Calculated properties

[r2SCAN] MnCdSe₂ (Cm, monoclinic): maximum local spin moment = 4.227 Bohr magnetons
[PBE] Fe₉Y₄Ge₅ (R3m, rhombohedral): maximum local spin moment = 1.880 Bohr magnetons
[PBE] Fe₄Ti₆Hf₃As (P6₃/mmc, hexagonal): maximum local spin moment = 1.120 Bohr magnetons
[PBE] CoFe₃V₅Sb₄ (R3m, rhombohedral): maximum local spin moment = 0.010 Bohr magnetons
[mBJ] cubic tricobalt tetraoxide: maximum local spin moment = 3.076 Bohr magnetons [expt.: ordered moment = 3.02 μB (normal spinel, for Co)]
[PBE+U] W₂MnMgO₈ (C2/m, monoclinic): maximum local spin moment = 4.610 Bohr magnetons
[SCAN] MoO2 (Fm-3m): maximum local spin moment = 1.813 Bohr magnetons
[PBE] MnHgS₂ (Cm, monoclinic), -1.6% isotropic strain within the (001) plane: maximum local spin moment = 4.128 Bohr magnetons, energy relative to the unstrained structure = 3.217 meV per atom, ⟨σ∥⟩ (tension positive) = -1.259 GPa
[PBE] manganese(II) selenide, atomically thin sheet, in the unit cell of FeSe: maximum local spin moment = 1.541 Bohr magnetons
[LDA] KCoF3 (P4/mmm), +1.6% uniaxial strain along [110]: maximum local spin moment = 2.594 Bohr magnetons [expt.: unstrained KCoF3 (P4/mmm): ordered moment = 3.33 μB (powder, for Co, neutron diffraction)]
[HSEsol] MnSrCO₂ (Pmmm, orthorhombic), +2% [100] uniaxial strain: maximum local spin moment = 2.981 Bohr magnetons
[LDA] AlFe₂Mn (I4/mmm, tetragonal): maximum local spin moment = 2.033 Bohr magnetons
[r2SCAN] Cu3FeNi2O6 (C2/m): maximum local spin moment = 3.960 Bohr magnetons
[PBE+U] Cr₃Fe₂Sr₅O₁₄ (P-3m1, trigonal): maximum local spin moment = 4.210 Bohr magnetons
[PBEsol] Sn₂Pd₂Eu (P4/nmm, tetragonal), +1.5% isotropic strain within the (100) plane: maximum local spin moment = 6.524 Bohr magnetons, energy relative to the unstrained structure = 3.086 meV per atom, ⟨σ∥⟩ (tension positive) = 1.485 GPa
[PBE] AlRuLa₂O₆ (P4/mmm, tetragonal), at 3 GPa (remark: doubtful): maximum local spin moment = 0.301 Bohr magnetons
[PBE] Mn₂K₂O₃ (P2₁/c, monoclinic): maximum local spin moment = 4.341 Bohr magnetons
[mBJ] Al₃VO₆ (R3, rhombohedral), +2% isotropic strain within the (0001) plane: maximum local spin moment = 1.795 Bohr magnetons
[PBE+U] SrMn2Al2O7 (C2/c): maximum local spin moment = 3.890 Bohr magnetons
[PBEsol] Ba2CoSe2O6Cl2 (Pnnm), -1% uniaxial strain along [010]: maximum local spin moment = 2.540 Bohr magnetons, energy relative to the unstrained structure = 0.216 meV per atom, uniaxial stress (+ tensile, − compressive) = -0.325 GPa
[PBEsol] NiMgO₂ (R-3m, rhombohedral), +1.2% isotropic strain within the (0001) plane: maximum local spin moment = 1.510 Bohr magnetons, energy relative to the unstrained structure = 2.637 meV per atom, ⟨σ∥⟩ (tension positive) = 4.084 GPa
[PBE+U] Zn₆Eu₃Ge₂ (Im-3m, cubic): maximum local spin moment = 6.770 Bohr magnetons
[PBEsol] TiRu2NbO8 (Cmmm) (remark: doubtful: differences from other cells or methods may come from unequal k-meshes, smearings or other settings): maximum local spin moment = 0.506 Bohr magnetons
[LAK] NbRuO₄ (Cmmm, orthorhombic), at 15 GPa (remark: doubtful): maximum local spin moment = 0.841 Bohr magnetons
[r2SCAN] Ni₂BaAs₂O₈ (R-3, rhombohedral): maximum local spin moment = 1.690 Bohr magnetons [expt.: ordered moment = 2 μB (for Ni, 4.2 K, neutron diffraction)]
[PBEsol] sarcopside-type Ni₃P₂O₈ (P2₁/c, monoclinic), at 3 GPa: maximum local spin moment = 1.608 Bohr magnetons
[r2SCAN] Ga₃CoMgO₇ (Cmme, orthorhombic): maximum local spin moment = 3.020 Bohr magnetons
[PBE] lithium nickel vanadate (Cmcm, orthorhombic), +1.8% shear, axes [010] and [100]: maximum local spin moment = 1.545 Bohr magnetons, energy relative to the unstrained structure = 0.534 meV per atom, τ_shear = 0.907 GPa
[r2SCAN] lithium chromium oxide (C2/m, monoclinic): maximum local spin moment = 2.798 Bohr magnetons [expt.: LiCrO2 (R-3m): ordered moment = 2.68 μB (for Cr, neutron diffraction)]
[r2SCAN] Mn₂STe (P3m1, trigonal) (remark: not the ground state): maximum local spin moment = 4.516 Bohr magnetons
[r2SCAN] NiCo₃Zn₂O₈ (R-3m, rhombohedral): maximum local spin moment = 1.160 Bohr magnetons
[PBEsol] CuZn2As2O8 (P-1), +2.25% biaxial strain in the (010) plane, other dimensions held: maximum local spin moment = 0.591 Bohr magnetons, energy relative to the unstrained structure = 6.596 meV per atom, ⟨σ∥⟩ (tension positive) = 4.039 GPa